Formula, Space group, Case, expt., Method, Remark, Result
As2CuPdSr2, P-6m2, "(11-20) facet, slab thickness = 6.3 Å", -, HSE06 hybrid DFT, -, calculated band gap 0.0 eV
Ba3Ca, Fm-3m, "neutral barium vacancy (V(Ba)) (next to 4 Ba and 4 Ca), 32-atom simulation cell, Ba-rich chemical potentials", -, r2SCAN meta-GGA, doubtful: it includes the strain energy of another functional's geometry, formation enthalpy 0.7 eV
stannite Cu2GeHgTe4, I-42m, "(100) facet, slab thickness = 12.3 Å", -, DFT-LDA, -, ionization potential (IP) 4.9 eV
BaCaAu2, P4/mmm, -, -, r2SCAN meta-GGA, -, a 3.805 Å; c 7.550 Å; ρ_calc 8.679 g/cc; mean nearest-neighbour (NN) spacing 3.205 Å; min. internuclear distance 3.113 Å
InPRh2, Pmmn, "neutral rhodium vacancy (V(Rh)), supercell of 32 atoms", -, r2SCAN meta-GGA, -, average outward displacement of the defect's nearest neighbors -0.047 Å; maximum host-atom displacement Δr_max 0.133 Å
Cl10K4ORe2, Fmmm, -, -, r2SCAN meta-GGA, "not the ground state; doubtful: differences from other cells or methods may come from unequal k-meshes, smearings or other settings", largest atomic spin magnetic moment 0.480 μB
Pt7Sn3, C2/m, "(100) facet, slab thickness = 22.8 Å", -, r2SCAN meta-GGA, -, workfunction 4.5 eV
Ta3WS6Te2, P1, "P substituting for S (next to 2 Ta and 1 W), 1 in 24", -, r2SCAN+D3(BJ), doubtful: it includes the strain energy of another functional's geometry, substitution energy 2.2 eV
NbSeSi, P4/nmm, -, -, r2SCAN+D3(BJ), -, a 3.421 Å; c 9.335 Å
Ga3In3S2Te4, Cm, "zinc replacing gallium (Zn(Ga)) (site 2 of 3), site fraction 1/9", -, DFT-LDA, -, substitution energy 0.7 eV
B4RuW, P-6m2, "(11-20) facet, slab thickness = 8.7 Å", -, DFT-LDA, -, density of states within about 0.2 eV of the Fermi energy 0.431 states/eV per atom
SSeZn2, Pm, "neutral sulfur vacancy (V(S)) (site 2 of 3), supercell of 24 atoms", -, r2SCAN meta-GGA, -, average outward displacement of the defect's nearest neighbors -0.112 Å; maximum host-atom displacement Δr_max 0.670 Å
pyrochlore In2O7Si2, -, "platinum replacing indium (Pt(In)), site fraction 1/8", -, vdW-DF-C09, -, calculated gap between the highest occupied and lowest unoccupied levels 0.515 eV
Bi2Se2Te, Immm, "(100) surface, 12.7 Å film", "bulk Bi2Se2Te (alloy, R-3m): band gap 0.25 eV (ARPES at 10-80 K)", HSE06 hybrid DFT, -, calculated band gap 1.4 eV
BFe, Cmcm, "(100) facet, slab thickness = 8.5 Å", -, GGA-PBEsol, -, density of states within about 0.2 eV of the Fermi energy 0.848 states/eV per atom; near-EF spin polarization -56.32 %; largest atomic spin magnetic moment 1.846 μB
V4SnC2Se, P-6m2, "(11-20) surface, 7.7 Å film", -, HSE06 hybrid DFT, doubtful: it includes the strain energy of another functional's geometry, specific surface energy 1.8 J m-2